{"compound": "8H-ZnS", "space_group": "P63mc", "system": "-3% biaxial strain in the (0001) plane", "method": "HSE06@PBE", "theoretical smallest direct gap [eV]": 3.420, "observed": "unstrained ZnS (8H, P63mc): band gap = 3.83 eV"}
{"compound": "ZnSnP2", "space_group": "I-42d", "system": "on the lattice of ZnGeP2", "method": "GGA-PBE", "theoretical smallest direct gap [eV]": 1.054, "observed": "unstrained ZnSnP2 (I-42d): band gap = 1.66 eV"}
{"compound": "tetragonal ordered Ba0.5Ca0.5TiO3", "space_group": "P4mm, no. 99", "system": "-1.5% biaxial strain in the (001) plane", "method": "MS2", "theoretical smallest direct gap [eV]": 2.870}
{"compound": "tetragonal AlBN2", "space_group": "P-4m2, no. 115", "system": "+1% biaxial strain in the (110) plane", "method": "HSE06", "theoretical smallest direct gap [eV]": 4.395}
{"compound": "trigonal SnSi5C6", "space_group": "P3m1, no. 156", "method": "GGA-PBE", "theoretical smallest direct gap [eV]": 2.550}
{"compound": "α-sodium cobalt oxide", "system": "+2% uniaxial strain along [1-100]", "method": "TASK", "remark": "doubtful: the result may have an error that comes from the set-up or the analysis", "theoretical smallest direct gap [eV]": 1.867}
{"compound": "monoclinic ordered SnS1.25Se0.75", "space_group": "Cm, no. 8", "system": "Cm order with 33% unlike pairs", "method": "LDA", "theoretical smallest direct gap [eV]": 0.487, "observed": "SnS1.25Se0.75 (alloy, P-3m1): optical gap = 1.71 eV (300 K, piezoreflectance)"}
{"compound": "monoclinic ZrTiN2O", "space_group": "Cc, no. 9", "system": "-2% biaxial strain in the (001) plane", "method": "HSE06+D3(BJ)-ATM", "theoretical smallest direct gap [eV]": 3.061}
{"compound": "hexagonal ordered W0.5Mo0.5SeTe", "space_group": "P-6m2, no. 187", "system": "+1% biaxial strain in the (0001) plane, other dimensions held", "method": "PBE+D3(BJ)", "theoretical smallest direct gap [eV]": 0.430}
{"compound": "monoclinic KH2PO3S", "space_group": "Cm, no. 8", "system": "+1% biaxial strain in the (010) plane", "method": "LDA", "theoretical smallest direct gap [eV]": 4.422}
{"compound": "Pb2LaTaO6", "space_group": "Amm2", "method": "PBE0@PBE", "theoretical smallest direct gap [eV]": 5.000}
{"compound": "monoclinic ordered In0.75Ga0.25P", "space_group": "Cm, no. 8", "system": "on the lattice of In3GaAs4", "method": "r²SCAN+D3(BJ)", "theoretical smallest direct gap [eV]": 0.551, "observed": "In0.75Ga0.25P (P63mc): band gap = 1.6 eV (nanostructure, 10 K, photoluminescence assigned to band-to-band emission)"}
{"compound": "tetragonal CaAl2HfO6", "space_group": "P4/mmm, no. 123", "method": "HSE06@PBE", "theoretical smallest direct gap [eV]": 4.790}
{"compound": "orthorhombic AgInClBr", "space_group": "Amm2, no. 38", "method": "HSE06@PBE", "theoretical smallest direct gap [eV]": 2.705}
{"compound": "tetragonal ordered GaP0.75As0.25", "space_group": "P-4m2, no. 115", "method": "GW (G0W0@PBEsol)", "theoretical smallest direct gap [eV]": 1.876}
{"compound": "monoclinic HfPtSe4", "space_group": "C2/m, no. 12", "system": "+2% biaxial strain in the (100) plane", "method": "HSEsol", "theoretical smallest direct gap [eV]": 1.219}
{"compound": "rhombohedral BaTiO3", "space_group": "R3m", "system": "+1% biaxial strain in the (0001) plane", "method": "HSE06", "theoretical smallest direct gap [eV]": 4.283, "observed": "unstrained BaTiO3 (tetragonal, P4mm): smallest direct gap = 3.13 eV (single crystal, 298 K, from k^2 extrapolation, optical absorption edge)"}
{"compound": "monoclinic ordered Sc0.5In0.5N", "space_group": "C2/m, no. 12", "system": "-1% biaxial strain in the (001) plane", "method": "RPBE", "theoretical smallest direct gap [eV]": 2.277}
{"compound": "orthorhombic cesium lead bromide", "system": "-1% uniaxial strain along [100]", "method": "r²SCAN", "theoretical smallest direct gap [eV]": 3.386}
{"compound": "SnSiO4", "space_group": "P2", "method": "r²SCAN", "theoretical smallest direct gap [eV]": 3.212}
{"compound": "trigonal HfSnS4", "space_group": "P-3m1, no. 164", "system": "+1.6% biaxial strain in the (0001) plane, other dimensions held", "method": "HSE06@PBE", "theoretical smallest direct gap [eV]": 2.580}
{"compound": "rhombohedral ordered Cs0.5K0.5Cl", "space_group": "R-3m, no. 166", "method": "GW (G0W0@PBE)", "theoretical smallest direct gap [eV]": 7.670}
{"compound": "w-BN", "space_group": "P63mc", "system": "+1.6% biaxial strain in the (11-20) plane, other dimensions held", "method": "GLLB-SC", "theoretical smallest direct gap [eV]": 10.67, "observed": "BN (hexagonal (layered), P63/mmc): smallest direct gap = 6.42 eV (film, 300 K, photocurrent excitation spectroscopy)"}
{"compound": "tetragonal Cs2BaSnBr2Cl4", "space_group": "I4/mmm, no. 139", "method": "rev-vdW-DF2", "theoretical smallest direct gap [eV]": 3.261}
{"compound": "orthorhombic ordered Na0.5Li0.5Si", "space_group": "Imm2, no. 44", "method": "SCAN", "theoretical smallest direct gap [eV]": 0.439}
{"compound": "hexagonal lanthanum lutetium oxide", "space_group": "P63/mmc, no. 194", "system": "on the lattice of YLuO3", "method": "HSE06", "theoretical smallest direct gap [eV]": 5.424, "observed": "unstrained LaLuO3 (perovskite, Pnma): optical gap = 5.6 eV"}
{"compound": "monoclinic ordered Pb3HgS1.5Se2.5", "space_group": "Pm, no. 6", "method": "HSE06@PBE", "theoretical smallest direct gap [eV]": 1.432}
{"compound": "tetragonal ordered ZnS0.5Se0.5", "space_group": "P-4m2, no. 115", "system": "+2.25% biaxial strain in the (001) plane", "method": "LAK", "theoretical smallest direct gap [eV]": 2.328}
{"compound": "tetragonal K2SrSnBr6", "space_group": "P4/m, no. 83", "system": "at 4 GPa", "method": "PBE+D3", "theoretical smallest direct gap [eV]": 1.678}
{"compound": "HfPtS4", "space_group": "P2/m", "method": "GW (G0W0@PBE)", "theoretical smallest direct gap [eV]": 1.488}
{"compound": "monoclinic ordered Cd0.375Zn0.625O", "space_group": "Pm, no. 6", "method": "r²SCAN", "theoretical smallest direct gap [eV]": 0.583}
{"compound": "Ga2InBAs4", "space_group": "Pm", "method": "HSE06", "theoretical smallest direct gap [eV]": 0.442}